Calculated properties

HISS gives a Nb dopant on a vanadium site in magnesium metavanadate (MgV2O6) in C2/m (1-in-12 replacement) (remark: doubtful: a label or description may not fit the structure that was computed) a calculated largest energy gap near the Fermi level of 4.910 eV and a calculated occupied-unoccupied gap of 4.910 eV.

r²SCAN gives CoTeBr in Cm a calculated largest energy gap near the Fermi level of 0.962 eV and a calculated occupied-unoccupied gap of 0.962 eV.

HSE predicts that the neutral Ba vacancy (site 1 of 2) in BaWN3 in P1 (30-atom host supercell) (remark: doubtful) has a calculated largest energy gap near the Fermi level of 1.233 eV.

HSE predicts that a Te dopant on a Bi site in Ca4NBiSe in Cmcm (1-in-4 replacement) has a calculated largest energy gap near the Fermi level of 1.617 eV and a calculated occupied-unoccupied gap of 0.000 eV.

vdW-DF2 predicts that the neutral Bi vacancy in YBiO2F2 in P-4m2 (24-atom host supercell) has a calculated largest energy gap near the Fermi level of 3.075 eV and a calculated occupied-unoccupied gap of 0.000 eV.

HSE06+D3(BJ) gives a neutral S vacancy (site 3 of 3) in GaS in C2/m (36-atom cell) a calculated largest energy gap near the Fermi level of 2.121 eV and a calculated occupied-unoccupied gap of 2.121 eV. When undoped GaS (β) is measured, the band gap is 2.5 eV (indirect).

HSE gives GaAl3BAs5 in R3m a calculated largest energy gap near the Fermi level of 0.883 eV and a calculated occupied-unoccupied gap of 0.883 eV.

HISS predicts that a Zr dopant on a Ta site in Zn3Ta2O8 in C2/c (1-in-4 replacement) has a calculated largest energy gap near the Fermi level of 4.975 eV, a calculated occupied-unoccupied gap of 1.063 eV, a total spin moment ms of the cell of 1 μ_B and a highest spin magnetic moment among all atomic sites of 0.729 μ_B. Measurements on undoped Zn3Ta2O8 (C2/c) find a band gap of 4.5 eV (powder, UV-Vis diffuse reflectance).

r2SCAN+rVV10 predicts that Ge2As2Te5 in P-3m1 has a calculated largest energy gap near the Fermi level of 0.286 eV and a calculated occupied-unoccupied gap of 0.286 eV.

GGA-PBEsol gives a Pt dopant on a Sn site in Sn2TiO4 in P42/mbc (1-in-8 replacement) a calculated largest energy gap near the Fermi level of 0.779 eV and a calculated occupied-unoccupied gap of 0.215 eV. Experiment gives Sn2TiO4 (P42/mbc) an optical gap of 1.5 eV (roughly, the onset of the photovoltage, at an unstated temperature, by surface photovoltage spectroscopy, on a powder).

r²SCAN predicts that Bi substituting for As in Cu3AsS4 in Pmn21 (1 in 4) has a calculated largest energy gap near the Fermi level of 1.107 eV and a calculated occupied-unoccupied gap of 0.000 eV. When undoped Cu3AsS4 (Pmn21) is measured, the band gap is 1.24 eV.

r²SCAN predicts that a neutral Cd-on-Te antisite (next to 6 Pb) in Pb5CdSe3Te3 in P1 (24-atom host supercell) has a calculated largest energy gap near the Fermi level of 0.566 eV and a calculated occupied-unoccupied gap of 0.046 eV.

r2SCAN+D3(BJ) gives an Al dopant on an In site (site 1 of 7) in In7GaSe5S3 in P3m1 (4.76% Al substitution) a calculated largest energy gap near the Fermi level of 0.856 eV and a calculated occupied-unoccupied gap of 0.856 eV.

r2SCAN+rVV10 predicts that Cs2Co3S4 in C2/m has a calculated largest energy gap near the Fermi level of 0.464 eV and a calculated occupied-unoccupied gap of 0.464 eV.

HSE predicts that a Pt dopant on a Pd site in SrPdBi2O6 in R3 (1-in-4 replacement) has a calculated largest energy gap near the Fermi level of 2.095 eV and a calculated occupied-unoccupied gap of 2.095 eV.

HISS gives a neutral Se-on-Pt antisite (next to 6 Se) in SnPt2SSe5 in P3m1 (36-atom host supercell) a calculated largest energy gap near the Fermi level of 0.696 eV and a calculated occupied-unoccupied gap of 0.696 eV.

GW (G₀W₀@r2SCAN) gives In5Al2As4Sb3 in Cm a calculated largest energy gap near the Fermi level of 0.459 eV and a calculated occupied-unoccupied gap of 0.459 eV.

GGA-PBEsol predicts that K2HF in R-3m has a calculated largest energy gap near the Fermi level of 3.460 eV and a calculated occupied-unoccupied gap of 3.460 eV.

HSE predicts that CaIrO3-type magnesium metagermanate has a calculated largest energy gap near the Fermi level of 4.801 eV and a calculated occupied-unoccupied gap of 4.801 eV. Measurements on MgGeO3 (Pbca) find an optical gap of 5.68 eV (polycrystal, 295 K, diffuse reflectance).

RS-DDH predicts that pyrite-type magnesium dioxide has a calculated largest energy gap near the Fermi level of 8.412 eV and a calculated occupied-unoccupied gap of 8.412 eV. In the lab, MgO2 (Pa-3) shows an optical gap of 4.41 eV (nanostructure, UV-Vis absorption).

HSEsol gives AlNbO4 in P2/c a calculated largest energy gap near the Fermi level of 4.693 eV and a calculated occupied-unoccupied gap of 4.693 eV.

r2SCAN+rVV10 gives a Cr dopant on a Pb site (6-fold site) in minium (lead tetroxide) (1-in-12 replacement) a calculated largest energy gap near the Fermi level of 0.490 eV and a calculated occupied-unoccupied gap of 0.347 eV. Experimentally, undoped Pb3O4 (P42/mbc) has a band gap of 2.1 eV (diffuse reflectance spectroscopy).

vdW-DF-C09 predicts that BaSrZnAs2 in Cmc21 has a calculated largest energy gap near the Fermi level of 0.441 eV and a calculated occupied-unoccupied gap of 0.441 eV.

HISS predicts that a Sr dopant on an In site in pyrochlore indium digermanate (1-in-8 replacement) has a calculated largest energy gap near the Fermi level of 3.768 eV, a calculated occupied-unoccupied gap of 0.000 eV, a total spin moment ms of the cell of 1 μ_B and a highest spin magnetic moment among all atomic sites of 0.229 μ_B. In the lab, undoped In2Ge2O7 (C2/m) shows a band gap of 4.43 eV.